Computed values

r2SCAN+rVV10 predicts that Tl4(SeO3)(SeO4) (Cm, monoclinic) has a formation energy ΔE_cp relative to the most competing phases of 1 meV per atom.

PBE gives Sm2Pt2In (P4/mbm) a heat of formation of -1.0 eV/atom.

r2SCAN gives KLuP2S6 (P312, trigonal) a r2SCAN electronic dielectric constant of 4.06.

r2SCAN+U+rVV10 predicts that NbVF6 (niobium vanadium fluoride) (P-1, triclinic) has a crystal density of 3.99 g/cm³ and a formation energy ΔE_cp relative to the most competing phases of -7 meV per atom.

r2SCAN gives brownmillerite Ca2Al2O5 a r2SCAN electronic dielectric constant of 3.21.

HSE06 predicts that KAl(SO4)2 (P-3) has a calculated energy band gap of 7.9 eV.

r2SCAN+rVV10 gives K4Ra2SnAs4 (potassium radium tin arsenide) (Cc, monoclinic) a crystal density of 4.34 g/cm³, a formation energy ΔE_cp relative to the most competing phases of -30 meV per atom and a cohesive energy of the solid of 2.89 eV/atom.

r2SCAN gives intermetallic Co12Pt3In (Im-3m, cubic) a heat of formation of 0.0 eV/atom.

r2SCAN gives intermetallic BaCaCu (R-3m, rhombohedral) a volume of 38 A^3/atom.

r2SCAN+rVV10 gives CaSc2I6 (calcium scandium iodide) (P312, trigonal) a crystal density of 4.49 g/cm³ and a cohesive energy of the solid of 3.58 eV/atom.

r2SCAN predicts that Cs2PoO3 (P-3, trigonal) has a volume of 27 A^3/atom.

r2SCAN gives BaTe2 (barium telluride) (Pa-3, cubic) a calculated energy band gap of 1.8 eV.

G₀W₀@HSE06 gives alpha-Fe2O3 (R-3c, rhombohedral) a smallest direct QP gap between same-spin bands from one-shot GW on HSE06 of 3.92 eV, a CBM exchange splitting (G0W0, HSE06 starting point) of 0.00 eV, a G0W0 quasiparticle band gap with an HSE06 starting point of 3.91 eV and a VBM spin splitting (G0W0, HSE06 starting point) of 0.00 eV. As measured, it has a band gap of 2.3 eV (approximate).

PBEsol predicts that FeSb (iron antimonide) (P6_3/mmc, hexagonal) has a magnetic moment of 0.0 μ_B/atom.

r2SCAN+D4 predicts that PtI2 (platinum iodide) (R-3, rhombohedral) has a magnetic moment of 0.0 μ_B/atom.

r2SCAN+rVV10 gives belloite (Cu(OH)Cl) a heat of formation of -0.9 eV/atom.

r2SCAN gives EuIr2Ga2 (I4/mmm) a calculated energy band gap of 0.0 eV.

r2SCAN predicts that BaMgSi (barium magnesium silicide) (P2_1/m, monoclinic) has a heat of formation of -0.4 eV/atom.

PBE predicts that Ag2Sn2Se3 (silver tin selenide) (R-3m, rhombohedral) has a heat of formation of -0.3 eV/atom.

r2SCAN+U fit to orders, mean field gives LiMnO2 (I41/a) (transition: Néel) a mean-field Néel temperature T_N from energy mapping of 130 K.

r2SCAN predicts that MoPt2Si3 (molybdenum platinum silicide) (Pmc2_1, orthorhombic) has a volume of 15 A^3/atom. Measurements on it find a volume of 14.57 Å³/atom (293 K, diffraction).

r2SCAN predicts that Ta4CN3 (P63/mmc) has a magnetic moment of 0.0 μ_B/atom.

r2SCAN predicts that Nb5AuBeGe (niobium gold beryllium germanide) (Fmmm, orthorhombic) has a crystal density of 9.39 g/cm³, a cohesive energy of the solid of 5.69 eV/atom and a DOS(E_F) of 0.73 per eV per atom.

HSE06 gives CaCdO2 (calcium cadmium oxide) (P4/mmm, tetragonal) a calculated E_g (direct) of 2.79 eV. As measured, Cd0.5Ca0.5O (alloy, Fm-3m) has an optical gap of 2.83 eV.

r2SCAN+U gives Cs2MnVI6 (cesium manganese vanadium iodide) (Fm-3m, cubic) a crystal density of 4.75 g/cm³ and a formation energy ΔE_cp relative to the most competing phases of 67 meV per atom.

PBE+U predicts that Ba2BiCoO6 (barium bismuth cobalt oxide) (I4/mmm, tetragonal) has a volume of 15 A^3/atom.

DD-r2SCANH with spin-orbit coupling gives MgCd2WO6 (R3) a DD-r2SCANH minimum direct gap minus fundamental gap of 0.16 eV.

HSE06 predicts that Rb2NaLiTe2 (rubidium sodium lithium telluride) (Pccm, orthorhombic) has a calculated energy band gap of 3.0 eV.

r2SCAN predicts that Ni3Co2Se5 (nickel cobalt selenide) (C2, monoclinic) has a heat of formation of -0.2 eV/atom.

r2SCAN+rVV10 with independent particles and HSE06's gap, at long wavelengths gives Cs2CdI4 (cesium cadmium iodide) (C222_1, orthorhombic) (gap: HSE06, wavelength: 589, thickness: 500) a static refractive index in the independent-particle approximation of 1.86 and a static birefringence Δn (IPA) of 0.015.

r2SCAN gives Ce3Np2O10 (cerium neptunium oxide) (R-3m, rhombohedral) a modulus of rigidity of 74 GPa and a modulus of elasticity in tension of 197 GPa.

r2SCAN predicts that K2CuAgC4 (P42/mnm) has a calculated energy band gap of 2.4 eV.